First-principles data

HSE06+D3(BJ) run on C12H6Se6 in C2/c finished: volume = 14.7 Å³ per atom [experiment: volume = 16.01 Å³/atom (295 K, diffraction)]